1. Cu2SnSb (space group Amm2, #38): PET-OMat-S (machine-learned potential) modulus of rigidity (Hill average) 22.53 GPa, modulus of elasticity (Hill average) 61.35 GPa, frequency of the highest optical mode at Γ in the computed cell 174.9 cm^-1, VRH Poisson's ratio 0.361, longitudinal acoustic velocity (polycrystalline average) 3.580 km/s, polycrystalline transverse sound velocity 1.668 km/s
2. PbCO3 (space group Pmmn): r2SCAN+rVV10 (remark: doubtful) harmonic mean of the directional hole effective masses 2.680 m_0
3. Ca2MnS3 (space group P-3m1, #164), cell parameters taken from Ca2MgS3: DD-PBE0 net spin moment 0.83 μB/atom
4. ordered WGe0.5Sn1.5 (space group Cm, #8): r2SCAN electronic DOS in a window of about ±0.2 eV centered on the Fermi energy 0.213 states/eV per atom
5. Co3CuNi4 (space group Cm), -3% biaxial strain in the (001) plane: HSE06 net spin moment 1.13 μB/atom
6. Li3Ge (space group Fm-3m, #225): r2SCAN electronic DOS in a window of about ±0.2 eV centered on the Fermi energy 0.322 states/eV per atom, Fermi velocity averaged over the Fermi surface 7.765 10⁵ m/s
7. Y2RuNiGe4 (space group Amm2): vdW-DF2 ΔEf -0.46 eV per atom
8. NbRh5 (space group Cmmm, #65), under biaxial strain of -2.4% in the (010) plane: WC electronic DOS in a window of about ±0.2 eV centered on the Fermi energy 0.851 states/eV per atom
9. C12H8AgN5S3 (space group C2, #5): r2SCAN electronic DOS in a window of about ±0.4 eV centered on the Fermi energy 0.080 states/eV per atom
10. Fe2Co3Pt (space group P-3m1, #164), under uniaxial strain of +2.4% in the [0001] direction, other dimensions fixed: PBEsol electronic DOS in a window of about ±0.2 eV centered on the Fermi energy 0.818 states/eV per atom, electron spin polarization in an energy window around EF -56.93 %, largest local magnetic moment (spin contribution) 2.672 Bohr magnetons, E_strain 8.170 meV per atom, uniaxial normal stress (compression negative) 9.405 GPa
11. In4Bi (space group P-3m1, #164): TM ΔEf 0.01 eV per atom
12. rhombohedral barium titanium oxide: HSE06 theoretical minimum direct band gap 4.119 eV; vs measured: BaTiO3 (P4mm): smallest direct gap 3.05 eV (298 K, optical absorption)
13. Sc4Pt2PdLi (space group R-3m, #166): PET-OMat-S (machine-learned potential) K0 102 GPa
14. BaLuTe2Br (space group P4/mmm, #123): WC ΔEf -1.63 eV per atom
15. Ga2Si4O11 (space group P-1, #2): r2SCAN+D3(BJ) ΔEf -2.72 eV per atom
16. AgSmSe2 (space group R-3m, #166): r2SCAN+SOC (remark: doubtful: the cells may be in different spin or electronic states, so their differences needn't come from the stated change) electronic DOS in a window of about ±0.2 eV centered on the Fermi energy 1.221 states/eV per atom, magnitude of the largest atomic orbital magnetic moment 1.040 Bohr magnetons
17. TaVCo3Cu (space group R3m, #160): HSE06 (remark: without LO-TO splitting) ω_max(Γ) 437 cm^-1
18. Li3UO4 (space group P2/c, #13): mBEEF (remark: doubtful: it includes the strain energy of another functional's geometry) ΔE relative to the I4/mmm configuration 55.97 meV per atom
19. Ti2AgAl3 (space group P63/mmc, #194): r2SCAN volumetric mass density 4.872 g/cc, avg. NN distance rNN 2.651 Å, lattice parameter along the a axis 5.244 Å, unit-cell parameter c 8.144 Å, ⟨d⟩ from the Ag site to its 6 NNs 2.570 Å
20. HfTiCoIn (space group P4mm), -1% uniaxial strain along [110]: SOGGA net spin moment 0.23 μB/atom
21. Föppl-structure dilithium peroxide, under uniaxial strain of +1.5% in the [1-100] direction, other dimensions fixed: r2SCAN onset of the high-absorption region (α ≥ 10/μm) 4.854 eV, reflectance R at λ = 589 nm 7.828 %, 589 nm refractive index 1.777, 589 nm extinction coefficient 0.000, 193 nm refractive index 1.518, 193 nm extinction coefficient 0.158
22. RbLiCuSe2 (space group I-4m2, #119): HSE06 theoretical band gap 0.00 eV
23. Ni3HgAlGa (space group Pmmm): MACE-MPA-0 (machine-learned potential) volume per atom 13.4 A^3/atom
24. GdIn4 (space group P21/m, #11): r2SCAN electronic DOS in a window of about ±0.2 eV centered on the Fermi energy 0.383 states/eV per atom, electron spin polarization in an energy window around EF -9.98 %, largest local magnetic moment (spin contribution) 6.897 Bohr magnetons
25. IrSn2 (space group Fm-3m), +1.6% biaxial strain in the (001) plane, other dimensions held: PBEsol electronic DOS in a window of about ±0.2 eV centered on the Fermi energy 0.460 states/eV per atom, Fermi velocity averaged over the Fermi surface 7.274 10⁵ m/s, E_strain 8.355 meV per atom, direction-averaged in-plane stress σip (positive for tension) 4.239 GPa
26. TiTa2NbS8 (space group P2/m, #10), [100]–[001] shear strain: +5.4%: HISS electronic DOS in a window of about ±0.4 eV centered on the Fermi energy 0.362 states/eV per atom
27. SnSb2Te4 (space group R-3m, #166), at p = 6 GPa: rev-vdW-DF2 volume per atom 29.1 A^3/atom; vs measured: SnSb2Te4 (R-3m) at ambient pressure: volume 31.94 Å³/atom (diffraction)
28. La12Zn3Al (space group P4/mmm, #123): PBEsol frequency of the lowest Γ-point optical mode (negative values denote imaginary frequencies) -44.90 cm^-1
29. CdBi2O6 (space group P-31m, #162): PBEsol electronic DOS in a window of about ±0.2 eV centered on the Fermi energy 0.339 states/eV per atom
30. Ta4VW (space group C2/m, #12): LDA theoretical band gap 0.00 eV
31. Al5Ga3P4As4 (space group P1), -1.5% uniaxial strain along [100]: HSE06 theoretical band gap 0.00 eV
32. FeNi5As (space group P4/mmm, #123), at p = 7.5 GPa: HSE06 net spin moment 0.74 μB/atom